Measurements on unstrained LuBi (Fm-3m) find a band gap of 0 eV (metallic, no gap). Calculations on rock-salt LuBi in Fm-3m (+0.8% uniaxial strain along [111]) with WC yield a calculated band gap of 0.00 eV.
In the lab, Ti0.5Zr0.5O2 (alloy, Pbcn) at ambient pressure shows a band gap of 3.65 eV (diffuse reflectance at room temperature). Calculations on ordered Ti0.5Zr0.5O2 in R-3m (P = 10 GPa) with LDA yield a calculated band gap of 1.74 eV.
In the lab, HgIn2Te4 (phase not stated) shows a band gap of 0.86 eV (298 K, defect chalcopyrite structure uncertain). With r2SCAN, we obtain for HgIn2Te4 in C2 a calculated band gap of 0.97 eV.
Calculations on ZnHf2O5 in Cmcm with PBEsol yield a calculated band gap of 3.94 eV.
Calculations on YAlO3 in R3c (lattice parameters set to ScAlO3 values) with r2SCAN yield a calculated band gap of 5.68 eV.
As measured, MoSe1.5Te0.5 (alloy, P63/mmc) has an optical gap of 1.42 eV (1 layer, photoluminescence peak). Calculations on ordered MoSe1.5Te0.5 in P3m1 (-1% uniaxial strain parallel to [11-20]) with HSE06@PBE yield a calculated band gap of 1.01 eV.
Calculations on LiHTa2O6 in R3 (P = 20 GPa) with PBE0@PBE yield a calculated band gap of 5.90 eV.
Measurements on unstrained GeS (orthorhombic, Pnma) find a band gap of 1.65 eV (direct). Calculations on orthorhombic GeS in Pnma (-1% uniaxial strain parallel to [001]) with GW (G0W0@PBE) (remark: doubtful: the k-points may have missed a band edge, or a crossing of bands) yield a calculated band gap of 1.34 eV.
With r2SCAN+D3(BJ), we obtain for Sb2Se2Te in R-3m (-1% uniaxial strain parallel to [1-100]) a calculated band gap of 0.31 eV.
With HSE06@PBE, we obtain for CsInCl4 in P4_2/nmc a calculated band gap of 5.23 eV.
Calculations on ordered SnS0.5Se1.5 in P3m1 (+1% biaxial strain parallel to (0001)) with LDA (remark: doubtful: the gap is so narrow that the bands may be crossed or inverted) yield a calculated band gap of 0.02 eV.
Calculations on ordered In0.6Al0.4As0.4Sb0.6 in R3m (-1% biaxial strain parallel to (0001)) with LDA yield a calculated band gap of 0.00 eV.